Calculated properties

PET-OMat-S (machine-learned potential) run on EuZn3 in Fm-3m finished: incompressibility = 48 GPa
r²SCAN run on t-hafnium dioxide finished: stiffness matrix element C44 = 18.13 GPa
GGA-PBEsol run on Ge1 Ni6 Si5 in No. 25, (001) plane strained biaxially by -3.6%, remaining dimensions unchanged finished: mean nearest-neighbor separation = 2.316 angstrom, minimum first-shell distance around Si = 2.307 angstrom, longest Si–neighbour distance in the first coordination sphere = 2.635 angstrom
PBE+D3(BJ) run on BiSbSe3 in Pnma finished: longest Sb–neighbour distance in the first coordination sphere = 3.048 angstrom
GGA-PBEsol run on CuPt-ordered Ga₀.₅Al₀.₅As in No. 160, +0.75% [0001] uniaxial strain finished: lattice parameter a = 4.017 angstrom, unit cell dimension c = 19.84 angstrom, density = 4.430 g/cm^3, mean nearest-neighbor separation = 2.464 angstrom, minimum first-shell distance around As = 2.461 angstrom, longest As–neighbour distance in the first coordination sphere = 2.476 angstrom
AM05 run on Br3 Cu2 Tl1 in No. 63 finished: harmonic mean of the directional hole effective masses = 1.235 m₀
PET-OMat-S (machine-learned potential) run on Co1 Ni2 Ru1 Si8 in No. 10 finished: formation energy = -0.37 eV atom⁻¹
GGA-PBEsol run on Suzuki-type Na₆CdCl₈ finished: lowest ω_opt(Γ) (< 0 if imaginary) = 67.74 cm-1, mean high-frequency relative permittivity = 2.659, orientationally averaged refractive index in the long-wavelength limit = 1.631, birefringence Δn (ne − no) = 0.000
r2SCAN+D3(BJ) run on low quartz (silicon dioxide) (remark: doubtful: it includes the strain energy of another functional's geometry) finished: formation energy = -2.95 eV atom⁻¹ [lab value: formation enthalpy -910.9 kJ/mol (298 K, Kubaschewski thermochemical tables)]
LDA run on lanthanum yttrium oxide in No. 8, (001)-plane biaxial strain: -1% (remark: doubtful) finished: harmonic mean of the directional hole effective masses = 1.892 m₀
PET-MAD-S 1.6 (machine-learned potential) run on ordered In₀.₄Ga₀.₆As in No. 160 finished: volume = 25.1 Å3/atom
r²SCAN run on Ge2SSe3 in C2, -0.8% uniaxial strain along [001] finished: static k value = 9.0
LAK run on ordered Si₀.₅Ge₂.₅N₄ in No. 6, (001) plane strained biaxially by +3%, remaining dimensions unchanged finished: electron effective mass = 0.27 m₀
GGA-PBEsol run on Ba in Im-3m finished: lattice parameter a = 4.889 angstrom, density = 3.903 g/cm^3, mean nearest-neighbor separation = 4.234 angstrom [lab value: a = 5.023 Å (bcc, 298 K, average of several determinations, X-ray diffraction), density 3.61 g/cm³ (293 K)]
GGA-PBE run on GeSn2N4 in Pm finished: mean distance d_avg of the 4 nearest atoms from the Sn site = 2.051 angstrom
GGA-PBE run on Ba2 O6 Sc1 Ta1 in No. 25 finished: density = 6.891 g/cm^3, mean nearest-neighbor separation = 2.170 angstrom, lattice parameter a = 4.126 angstrom, unit-cell parameter b = 8.378 angstrom, unit cell dimension c = 4.159 angstrom, mean distance d_avg of the 6 nearest atoms from the Ba site = 2.846 angstrom
LDA run on Hf1 S2 Se2 Sn1 in No. 10, (100)-plane biaxial strain: +3% (remark: without LO-TO splitting) finished: highest optical phonon frequency at Γ = 287 cm-1
r²SCAN run on rhombohedral yttrium oxyfluoride, R3̄m before relaxation finished: computed lowest direct band-gap energy E_dir = 5.498 eV [lab value: band gap 7.2 eV (powder)]
GGA-PBEsol run on Na3Cu5O4 in Cm finished: density = 4.575 g/cm^3, mean nearest-neighbor separation = 1.939 angstrom, lattice parameter a = 5.720 angstrom, unit-cell parameter b = 6.030 angstrom, unit cell dimension c = 9.523 angstrom, β (conventional cell) = 95.14 °
vdW-DF2 run on LiInO2 in P4/mmm, at 15 GPa (remark: without LO-TO splitting) finished: highest optical phonon frequency at Γ = 676 cm-1
PBE0 run on Hg2STe in P3m1 (remark: doubtful: the run may have ended in a false, metastable or unconverged electronic or spin state) finished: computed band gap = 0.50 eV
SevenNet-l3i5 (machine-learned potential) run on dhcp palladium finished: volume = 15.5 Å3/atom [lab value: Pd (Fm-3m): volume 14.71 Å³/atom (diffraction)]
rSCAN run on MoO3-II in P21/m finished: computed band gap = 2.08 eV [lab value: MoO3 (Pnma): band gap 2.9 eV (direct)]
GGA-PBEsol run on Cd2 In1 O6 V1 in No. 12, +2% [001] uniaxial strain finished: volume = 11.7 Å3/atom
LDA run on scandium tantalate in No. 115 finished: lowest ω_opt(Γ) (< 0 if imaginary) = -118.9 cm-1
r²SCAN run on calcite-type aluminum orthoborate finished: stiffness matrix element C33 = 354.1 GPa, stiffness matrix element C44 = 120.2 GPa, Poisson's ratio (Voigt–Reuss–Hill average) = 0.224, longitudinal wave speed cL in a polycrystal = 10.94 km s⁻¹, transverse sound velocity vt of the polycrystalline aggregate = 6.521 km s⁻¹, elastic Debye temperature θD = 1078 K
GGA-PBEsol run on cubic sodium niobium oxide finished: volume = 12.2 Å3/atom [lab value: volume 12.24 Å³/atom (diffraction)]
GGA-PBE run on Al1 Co4 Ta1 in No. 216 finished: density of states N(E) averaged over approximately EF ± 0.2 eV = 1.277 states/eV per atom, electron spin polarization in an energy window around EF = -3.00 %, maximum spin magnetic moment on a single atom = 0.193 μB
PBE+D3(BJ) run on Cs2LiInI6 in P4/mmm (remark: doubtful) finished: density of states N(E) averaged over approximately EF ± 0.2 eV = 0.158 states/eV per atom
GGA-PBEsol run on B3Sb2As in Imm2, +1.5% biaxial strain in the (001) plane, other dimensions held (remark: doubtful) finished: static k value = 11.7
r²SCAN run on As1 Br1 Na1 Y1 in No. 160, (0001)-plane biaxial strain: +2% finished: energy difference ΔE with respect to the unstrained lattice = 5.673 meV atom⁻¹, ⟨σ∥⟩ (tension positive) = 1.623 GPa
GGA-PBEsol run on Co1 Fe3 Ni1 in No. 42, (100)-plane biaxial strain: -1.2% finished: longest Co–neighbour distance in the first coordination sphere = 2.422 angstrom, out-of-plane strain ε⊥ for the (100) orientation = 2.017 %